Simulation summary

Within PBEsol, CePO4 in P21/c is found to have a Ce spin magnetic moment ms of 0.93 μ_B.
Cs₂AgBiBr₆ double perovskite was studied in LAK, where its bulk modulus B0 equals 25 GPa. When it is measured, the bulk modulus is 27.3 GPa.
Within optB86b-vdW, CeRu₄Sb₁₂ (cerium ruthenium antimonide) in #204 is found to have a calculated minimum direct band gap of 0.22 eV. Measurements on it find an optical gap of 0.05 eV (charge hybridization gap, metallic conduction, low temperature, optical conductivity).
NbI5 in P-1 was studied in r2SCAN, where its lattice parameter a equals 7.260 Å, its lattice constant b equals 7.856 Å, its unit cell dimension c equals 10.586 Å, its α equals 109.25 deg, its β equals 91.04 deg and its lattice angle γ equals 116.15 deg. In the lab, NbI5 (P-1) shows a = 7.591, b = 10.322, c = 6.977 Å (X-ray diffraction, on the paper's own axes).
α-TeO2 in P41212 was studied in HSE06+D3, where its volume equals 14.3 Å³ per atom. Experiment gives TeO2 (P41212) a volume of 14.66 Å³/atom (diffraction).
Within rev-vdW-DF2, rock-salt EuTe in Fm-3m is found to have a lattice parameter a of 6.464 Å. Experiment gives it a = 6.6 Å (NaCl type, 298 K).
phenakite (Be₂SiO₄) was studied in PET-OMATPES (a learned potential that was trained on r²SCAN), at its own relaxed structure and not DFT's, where its volume equals 8.8 Å³ per atom. In experiments on Be2SiO4 (R-3), the volume is 8.75 Å³/atom (298 K, diffraction).
Within r2SCAN, δ3-MoN is found to have a cohesive energy per atom of 5.71 eV per atom.
Sr₂Si₅N₈ in #31 was studied in LDA, where its formation energy equals -1.53 eV per atom.
rocksalt NaF was studied in PBEsol, where its lattice parameter a equals 4.628 Å. When NaF (Fm-3m) is measured, a = 4.62 Å (298 K).
the Sc-Sn compound Sc₅Sn₃ in #193 was studied in AM05, where its volume equals 22.7 Å³ per atom. When it is measured, the volume is 22.85 Å³/atom (diffraction).
fcc Ca in Fm-3m was studied in RPBE, where its bulk modulus B0 equals 16 GPa. In the lab, it shows a bulk modulus of 17.2 GPa.
Within rev-vdW-DF2, Ti₃GeC₂ in #194 is found to have a G (polycrystalline average) of 133 GPa, an E (polycrystalline average) of 322 GPa, a ν_iso of 0.207, an elastic constant C11 of 365 GPa, an elastic constant C12 of 95.5 GPa and an elastic constant C13 of 98.0 GPa. Experiment gives Ti3GeC2 (P63/mmc) a shear modulus of 142 GPa, a Young's modulus of 340 GPa and a Poisson's ratio of 0.19.
Within r²SCAN-L, CoGa3 in P42/mnm is found to have a formation energy of -0.20 eV per atom. Experimentally, it has a formation enthalpy of -117.6 kJ/mol (powder, 298 K, direct synthesis calorimetry).
Within r²SCAN+D3, inverse spinel CuFe₂O₄ in #74 (remark: D3 may have made this false) is found to have a lattice parameter a of 5.758 Å, a lattice constant b of 5.732 Å and a unit cell dimension c of 8.795 Å.
wurtzite GaN in #186 was studied in PBE+D3, where its G (polycrystalline average) equals 105 GPa, its E (polycrystalline average) equals 264 GPa, its ν_iso equals 0.257, its elastic constant C11 equals 334 GPa, its elastic constant C12 equals 122 GPa and its elastic constant C13 equals 87.0 GPa. In the lab, it shows a shear modulus of 121 GPa (wurtzite, single crystal, indentation), a Young's modulus of 308 GPa (single crystal), a Poisson's ratio of 0.18 (single crystal, 298 K), a C11 of 377 GPa (wurtzite, single crystal, 300 K, ultrasound resonance), a C12 of 145 GPa (single crystal, 300 K) and a C13 of 106 GPa (wurtzite).
Within OFR2, gamma-CuBr (remark: without LO-TO splitting) is found to have a highest optical phonon frequency at Γ of 146 1/cm. When it is measured, the highest zone-centre phonon is 138 cm⁻¹ (single crystal, 80 K, Raman).
Tl₄Ta₂S₁₁ (thallium tantalum sulfide) in #2 was studied in vdW-DF-cx, where its volume equals 25.0 Å³ per atom. When Tl4Ta2S11 (P-1) is measured, the volume is 25.74 Å³/atom (diffraction).
Within r²SCAN+D3, chalcopyrite CuInS₂ in #122 is found to have a calculated band-gap energy of 0.41 eV. As measured, it has a band gap of 1.5 eV (optical absorption and thermoreflectance).
SbTeI in C2/m was studied in r²SCAN-L, where its formation energy equals -0.26 eV per atom. As measured, it has a formation enthalpy of -0.193 eV per atom (at 298 K, by electromotive force measurements).
α-Ta₅Si₃ was studied in HSEsol, where its lattice parameter a equals 6.477 Å and its unit cell dimension c equals 11.815 Å. When it is measured, a = 6.503, c = 11.849 Å (experimental value quoted from Parthé et al. 1955).
cubic InAs in #216 (structure from r2SCAN with the rVV10 vdW correction) was studied in DD-RSH-CAM, where its calculated minimum direct band gap equals 0.47 eV. Measurements on InAs (F-43m) find a band gap of 0.35 eV (298 K).
RuSe₂ (ruthenium selenide) in #205 was studied in r²SCAN0, where its calculated band-gap energy equals 2.42 eV. As measured, RuSe2 (Pa-3) has a band gap of 0.9 eV.
Within B3LYP, Ba₂ZnV₂O₈ (barium zinc vanadium oxide) in #14 (r2SCAN-optimized structure) is found to have a calculated band-gap energy of 5.41 eV.
alpha-WB in #141 was studied in PBE, where its elastic constant C33 equals 567 GPa, its elastic constant C44 equals 225 GPa and its elastic constant C66 equals 251 GPa.
Within r²SCAN+rVV10, NdVO₄ (neodymium vanadium oxide) in #141 is found to have a volume of 14.4 Å³ per atom. In the lab, NdVO4 (I41/amd) shows a volume of 14.39 Å³/atom (diffraction).
Within SCAN, cubic double perovskite Ba₂ZnWO₆ is found to have a volume of 13.3 Å³ per atom. Measurements on Ba2ZnWO6 (Fm-3m) find a volume of 13.37 Å³/atom (diffraction).
Within BLYP, RbCu₂VS₄ (rubidium copper vanadium sulfide) in #40 is found to have a lattice parameter a of 7.787 Å, a lattice constant b of 19.217 Å and a unit cell dimension c of 5.553 Å. In experiments on it, a = 7.382, b = 18.187, c = 5.413 Å (293 K, diffraction, on the paper's own axes).
C54 TiSi₂ in #70 was studied in r²SCAN0, where its lattice parameter a equals 4.756 Å, its lattice constant b equals 8.190 Å and its unit cell dimension c equals 8.445 Å. When it is measured, a = 4.8, b = 8.268, c = 8.552 Å (diffraction, on the paper's own axes).
Within DD-RSH-CAM with spin-orbit coupling, NaLuS2 in R-3m (on the r2SCAN structure) is found to have a calculated minimum direct band gap of 5.02 eV.
BiTeI in #156 was studied in PBE+D3, where its NAC-corrected ω_max at Γ equals 153 1/cm.
Within r²SCAN+D4, BaMnO₃ (barium manganese oxide) in #186 (remark: in its own antiferromagnetic order) is found to have a magnetic moment per atom of 0.00 μB per atom.